First-principles data

When the ordered KTe0.5Se1.5 (101) surface [#14] is calculated with r²SCAN+rVV10, the surface energy is 0.23 J/m2.

We ran PBEsol on Ni2AlGe3 [C2221] and found that its crystallographic density Dx is 7.05 g/cc, its E_compound − E_competing phases is -10 meV/atom and its DOS at the Fermi level is 0.23 per eV per atom.

When BaIn2As2 (barium indium arsenide) [#10] is calculated with r²SCAN, the κph,a (300 K, r2SCAN BTE) is 2.26 W m⁻¹ K⁻¹, the κ_lat,b (300 K, BTE, r2SCAN) is 3.29 W m⁻¹ K⁻¹, the κL along c at 300 K (r2SCAN-BTE) is 2.10 W m⁻¹ K⁻¹, the MFP below which phonons contribute 50% of κ_lat at 300 K (r²SCAN, BTE) is 37.3 nm, the isotope-pure κph at T = 300 K, averaged over directions (BTE, r2SCAN) is 2.58 W m⁻¹ K⁻¹ and the relative weight of four-phonon processes in the scattering of heat-conducting phonons at 300 K (r2SCAN Boltzmann transport) is 6.7 %.

When In4GeSb2Te [#121] is calculated with r²SCAN+rVV10, the calculated minimum direct band gap is 0.14 eV.

When CrVMoO7 (chromium vanadium molybdenum oxide) [#2] is calculated with r²SCAN+U, the B0 is 87 GPa.

In experiments on Lu2Si2O7 (C2/m), the thermal conductivity is 4.4 W/(m K) (295 K). We ran HSE06 on thortveitite-type Lu2Si2O7 (temperature: 300) and found that its κL along the highest-κL direction (BTE, HSE06, 300 K) is 11.82 W m⁻¹ K⁻¹, its direction-averaged LTC in the isotopically pure limit at 300 K (phonon BTE at the HSE06 level) is 9.96 W m⁻¹ K⁻¹, its proportion of heat-carrying phonon scattering due to 4-phonon interactions at 300 K (Peierls-Boltzmann equation, HSE06 hybrid functional) is 9.0 %, its phonon MFP at 50% of cumulative κL at 300 K from the HSE06 Boltzmann transport equation is 73.4 nm, its κph(300 K) along a from HSE06 Boltzmann transport calculations is 11.40 W m⁻¹ K⁻¹ and its bb component of the lattice thermal conductivity tensor at 300 K (BTE with HSE06 force constants) is 7.78 W m⁻¹ K⁻¹.

When Nb3Mo3Al2 intermetallic [#155] is calculated with linear response in r²SCAN, the λe-ph is 0.93.

When RaP8 (radium phosphide) [#2] is calculated with r²SCAN, the net magnetic moment μ is 0.00 Bohr magnetons per atom.

We ran HSE06 on Ag2GaAlS4 [I-4] (temperature: 300) and found that its lattice thermal cond. κ_latt ∥ c (T = 300 K, HSE06, Boltzmann eq.) is 1.15 W m⁻¹ K⁻¹.

We ran r²SCAN with the gap of HSE06, with independent particles on MgMn2O4 [I41/amd] and found that its k (film, λ = 193 nm) is 0.88 and its film refractive index at 193 nm is 2.66.

When Y3Sc2Al3O12 [Ia-3d] is calculated with r²SCAN+rVV10, the crystallographic density Dx is 4.49 g/cc, the E_compound − E_competing phases is -1 meV/atom and the cohesive energy Ec is 7.11 eV atom⁻¹.

When Y2S3 (yttrium sulfide) [#12] is calculated with Boltzmann equation in r²SCAN, the r2SCAN BTE coherent share of κ_lat at 300 K is 4.68 %, the maximum-to-minimum directional phonon thermal conductivity ratio at 300 K from the r²SCAN functional is 4.25, the smallest principal value of the lattice thermal conductivity tensor at 300 K calculated with the r²SCAN functional is 1.25 W m⁻¹ K⁻¹, the r2SCAN average phonon linewidth-to-frequency ratio at 300 K is 1.9 % and the r2SCAN BTE lattice thermal conductivity at 300 K, averaged over x, y and z is 3.13 W m⁻¹ K⁻¹.

When Nb6Mo5Ru intermetallic [#71] is calculated with Meep, on r²SCAN, the photomask dense-line image contrast is 90.7 % and the best focus (BF) difference between two pitches on the photomask is 13.9 nm.

When Sc6FeAl2 [Fm-3m] is calculated with r²SCAN, the shear modulus is 39 GPa and the E-modulus is 96 GPa.

Experiment gives Bi2Fe4O9 (Pbam) a density of 6.53 g/cm³. When Bi2Fe4O9 (bismuth iron oxide) [#55] is calculated with r²SCAN+U, the crystallographic density Dx is 6.35 g/cc and the E_compound − E_competing phases is 0 meV/atom.

When Mg2HgTe3 (magnesium mercury telluride) [#9] is calculated with G0W0 from r²SCAN, the calculated target G0W0 bandgap for the scissors-shifted spectrum is 2.51 eV and the calculated QP gap at the G0W0 level is 2.51 eV.